DFT results

We ran PBE0 on GeK4P4S12 (space group C2/c) (on the r2SCAN+rVV10 structure) and found that its calculated minimum direct band gap is 3.94 eV. Measurements on Ga4SnS7 (Pc) find a band gap of 3.1 eV. We ran HSE06, corrected for spin-orbit coupling on Ga4SnS7 (space group Pc) and found that its calculated minimum direct band gap is 3.38 eV. In experiments on CeK2O8P2 (P21/c), the band gap is 2.46 eV (optical absorption). We ran TASK on CeK2O8P2 (space group I4_1/amd) (on the r2SCAN structure) and found that its calculated minimum direct band gap is 1.93 eV. We ran r2SCAN on orthorhombic CsPbBr3 (space group Pnma) and found that its calculated minimum direct band gap is 2.41 eV. When hexagonal perovskite Ba5O15Ta4 is calculated with r2SCAN+D4, the calculated minimum direct band gap is 3.64 eV. We ran r2SCANh on perovskite CaCl3Cs and found that its calculated minimum direct band gap is 7.09 eV. In experiments on HgGa2Se4 (I-4), the smallest direct gap is 1.95 eV (thiogallate, 300 K, optical). We ran an optimally tuned hybrid with spin-orbit coupling on defect chalcopyrite HgGa2Se4 (space group I-4) (on the r2SCAN+rVV10 structure) and found that its calculated minimum direct band gap is 2.01 eV. In the lab, CdP4 (P21/c) shows a band gap of 0.91 eV. We ran PBE on CdP4 (space group P2_1/c) and found that its calculated minimum direct band gap is 0.65 eV. Experiment gives ZrO2 (P21/c) a smallest direct gap of 5.3 eV (monoclinic, electron energy loss spectroscopy). When monoclinic ZrO2 (space group P21/c) is calculated with PBE, the calculated minimum direct band gap is 3.69 eV. We ran PBE+D3 on RbClO3 (space group R3m) and found that its calculated minimum direct band gap is 5.14 eV. As measured, AlO8Te2V (P21/c) has a band gap of 2.9 eV (UV-vis diffuse reflectance). We ran HSE06+D3 on AlO8Te2V (space group P2_1/c) and found that its calculated minimum direct band gap is 4.03 eV. We ran vdW-DF3-opt2 on cubic ClNaO3 and found that its calculated minimum direct band gap is 5.50 eV. When AsK3Nb2Se11 (space group Cc) (on the r2SCAN+rVV10 structure) is calculated with G0W0@PBE, the calculated minimum direct band gap is 2.16 eV. When BaV2O6·H2O (space group P2_12_12_1) is calculated with rVV10, the calculated minimum direct band gap is 2.98 eV. In experiments on P2Se6Sn2 (P21/c), the band gap is 1.73 eV (single crystal). We ran HSE06 on P2Se6Sn2 (space group P2_1/c) (on the r2SCAN+rVV10 structure) and found that its calculated minimum direct band gap is 1.88 eV. Experiment gives In4Te3 (Pnnm) a band gap of 0.48 eV (In4Se3 type, orthorhombic, direct). When In4Te3 (space group Pnnm) is calculated with BLYP (remark: it relaxed far from the starting structure), the calculated minimum direct band gap is 0.19 eV. When rocksalt MgS (space group Fm-3m) is calculated with HSEsol, the calculated minimum direct band gap is 4.91 eV. When tetragonal BaC2 (space group I4/mmm) is calculated with vdW-DF3-opt2, the calculated minimum direct band gap is 2.20 eV. We ran LC-ωPBE on BiCdClO2 (space group P2_1/m) (on the r2SCAN+rVV10 structure) and found that its calculated minimum direct band gap is 9.32 eV. In experiments on CsCuS6 (P-1), the band gap is 2.2 eV. When CsCuS6 (space group P-1) (on the r2SCAN+rVV10 structure) is calculated with DD-r2SCANH with spin-orbit coupling, the calculated minimum direct band gap is 2.44 eV. In the lab, BaIn2O4 (P21/c) shows a band gap of 2.8 eV (monoclinic, powder, diffuse reflectance). When BaIn2O4 (space group P21/c) (on the r2SCAN structure) is calculated with mTASK, the calculated minimum direct band gap is 2.83 eV. Experimentally, FNa (Fm-3m) has a band gap of 11.0 eV. We ran G0W0@r2SCAN on rocksalt FNa (on the r2SCAN structure) and found that its calculated minimum direct band gap is 11.80 eV. Measurements on Ba3GeS5 (Pnma) find a band gap of 3.0 eV (orthorhombic, single crystal). When Ba3GeS5 (space group Pnma) (on the r2SCAN+rVV10 structure) is calculated with HSE06 with spin-orbit coupling, the calculated minimum direct band gap is 3.27 eV. When alpha-GeTe is calculated with r2SCAN, the calculated minimum direct band gap is 0.86 eV.